| formula | symmetry | case | method | remark | result | experiment |
|---|---|---|---|---|---|---|
| Ba2SrSi3O9 | R-3m | - | rigid-ion Morse (force field) | - | elastic constant C44 48.25 GPa; highest zone-centre vibration of the computed cell 930.9 cm⁻¹; energy of mixing from BaSiO3 and SrSiO3 in the R-3m structure 8.059 meV/atom; Poisson's ratio (Hill average) 0.298; longitudinal speed of sound in a polycrystal 6.510 km/s; transverse speed of sound in a polycrystal 3.492 km/s | - |
| Ag3Pd3Sn2 | Pmm2 | - | GAM | - | density of states within about 0.4 eV of the Fermi level 0.383 states/eV per atom | - |
| RhBi2(001) surface | P21/c | 9.3 Å film | r2SCAN+D3(BJ)-ATM | - | calculated band gap 0.00 eV | bulk RhBi2 (phase not stated): band gap = 0 eV (a metal, no gap) |
| Nb2Ru3In | P4/mmm | neutral In vacancy, 24-atom cell, from the pure elements | DFT (PBEsol) | - | defect formation energy 1.70 eV | - |
| Sn4OF6 | P212121 | (010) surface, 10.7 Å film | SevenNet-l3i5 (machine-learned potential) | - | surface energy 0.10 J/m² | - |
| TaP | I41md | - | r2SCAN meta-GGA | - | lattice constant a 3.322 Å; lattice constant c 11.41 Å | a = 3.32, c = 11.34 Å (body-centred tetragonal, non-centrosymmetric, single crystal, 300 K, x-ray diffraction) |
| Co7Ge3(100) surface | C2/m | 12.0 Å film | HSE06 hybrid DFT | doubtful: it includes the strain energy of another functional's geometry | surface energy 1.00 J/m² | - |
| CdI2-type HfTe2 | - | Fe substitutional on Hf, 1 in 9 | r2SCAN meta-GGA | - | density of states within about 0.4 eV of the Fermi level 0.261 states/eV per atom; spin polarisation near the Fermi level 9.84 %; net spin moment of the cell 4.839 μB; largest spin moment on one atom 3.674 μB | - |
| LaBi2O4I | P4/mmm | neutral I vacancy, 32-atom cell, from the pure elements | SevenNet-0 (machine-learned potential) | - | defect formation energy 1.23 eV | - |
| PtSnMoS6 | P312 | atomically thin sheet, 1 layer | r2SCAN+rVV10 | - | electron affinity 5.56 eV | - |
| K2MnH6 | Fm-3m | - | MS0 | doubtful: it includes the strain energy of another functional's geometry | energy of formation -0.27 eV per atom | - |
| CrCo3 | - | (0001) film, about 8 Å thick, with Fe for the outermost Co | PBEsol+DMFT | - | largest lasting moment of a d shell in the paramagnet 1.137 μB; largest instantaneous moment of a d shell 2.386 μB; mass enhancement of the quasiparticles 2.135 | - |
| YAuSi(11-20) surface | P63mc | 4.3 Å film | r2SCAN meta-GGA | - | electron affinity 3.89 eV | - |
| LaTlI | - | neutral La vacancy in a sheet, 24-atom cell | r2SCAN meta-GGA | - | calculated widest gap near the Fermi level 0.464 eV; calculated gap between filled and empty levels 0.000 eV | - |
| PtGaGe | F-43m | neutral Ge-on-Ga antisite defect, 24-atom cell | r2SCAN+D3(BJ)-ATM+SOC | - | density of states within about 0.4 eV of the Fermi level 0.275 states/eV per atom | - |
| Ti2InN MAX phase(11-20) surface | - | 4.6 Å film | DFT-LDA | doubtful: it includes the strain energy of another functional's geometry | surface energy 2.20 J/m² | - |
| CoIn2 | Fddd | (100) surface, 5.2 Å film | HISS | - | calculated band gap 0.00 eV | - |
| In2PAs | Pca21 | - | PET-OMAD-S (machine-learned potential) | - | volume 24.3 Å³ per atom | - |
| CaLaAgSi3 | Fmmm | Sb substitutional on Si (site 1 of 2), 1 in 12 | r2SCAN meta-GGA | - | lattice constant a 8.403 Å; lattice constant b 8.793 Å; lattice constant c 14.68 Å; mean distance from the doped site to its 3 nearest neighbours 2.607 Å; change in volume per atom 2.330 % | - |
| Li2BrI | I-42d | (110) surface, 10.7 Å film | HSEsol | - | ionization potential 7.37 eV | - |
| HfPdSi(001) surface | Pnma | 11.3 Å film | r2SCAN meta-GGA | - | mean distance to the nearest neighbour 2.558 Å; distance between the film's outermost nuclei 9.917 Å; shortest distance between two atoms 2.444 Å | - |
| PtNiCu2Al6 | P3m1 | - | MS1 | - | density of states within about 0.4 eV of the Fermi level 0.201 states/eV per atom | - |
| TaMn3Ni12 | P4/mmm | Fe substitutional on Ni (site 3 of 5), 8.33% Fe | DFT (PBEsol) | - | density of states within about 0.4 eV of the Fermi level 0.972 states/eV per atom; spin polarisation near the Fermi level 15.75 %; net spin moment of the cell 14.59 μB; largest spin moment on one atom 3.245 μB | - |
| PtAu2Zn | P4mm | Ni substitutional on Zn, 1 in 8 | r2SCAN+rVV10 | doubtful | substitution energy 0.89 eV | - |